Computed values

Crystal & Symmetry & System & experimental value & Functional & Volume [Å³ per atom] \\
\hline
Ruddlesden-Popper Sr2TiO4 & I4/mmm & - & volume = 13.58 Å³/atom (diffraction) & r²SCAN & 14 \\
CaNiC & P42/mmc & - & - & vdW-DF-cx & 16 \\
hcp Mg & #194 & - & volume = 23.79 Å³/atom (diffraction) & WC & 23 \\
ordered CdSn0.5Si0.5As2 & #82 & - & - & DFT-LDA & 25 \\
ordered Mg0.5Zn0.5S0.75Se0.25 & #156 & - & - & PET-OMat-S (machine-learned potential) & 23 \\
O8TiZn6 & #225 & - & - & LDA+U & 10 \\
Ag3In2Sr & #191 & - & - & MACE-MPA-0 (machine-learned potential) & 24 \\
2H-WS2 & P63/mmc & - & volume = 17.68 Å³/atom (diffraction) & DFT-LDA & 17 \\
CuNb2Sb3 & #115 & +0.75% uniaxial strain parallel to [001] & - & HSE & 20 \\
Bi2OPb4 & #139 & - & - & MACE-MPA-0 (machine-learned potential) & 30 \\
ordered AgI0.75Cl0.25 & #221 & - & - & PET-OMAD-S (machine-learned potential) & 25 \\
GeS3Se3Sn2 & #156 & - & - & r2SCAN+D3(BJ)-ATM & 24 \\
Ta2MnVPt4 & Cmmm & - & - & r²SCAN & 15 \\
GeNbTa & #69 & - & - & r²SCAN & 17 \\
CuIn & #194 & -3% uniaxial strain parallel to [1-100] & - & r²SCAN & 18 \\
ordered AgInTe0.5Se1.5 & #5 & - & - & r2SCAN-L & 30 \\
BeAgVO4 & I-4 & - & - & r2SCAN+D3(BJ) & 13 \\
Pd2In & R3m & - & - & r²SCAN & 17 \\
LaCoNiAs2 & I-4m2 & - & - & GGA-PBEsol & 17 \\
GaAl3P3Sb & Amm2 & - & - & GGA-PBEsol & 22 \\
Mo2Nb & #227 & - & - & SevenNet-l3i5 (machine-learned potential) & 17 \\
As5B2In3 & #160 & - & - & optB86b-vdW & 23 \\
Al3Mo3Nb2TaTi3 & #35 & - & - & HSE & 16 \\
AuCu2Ir & #160 & - & - & PET-OMat-S (machine-learned potential) & 14 \\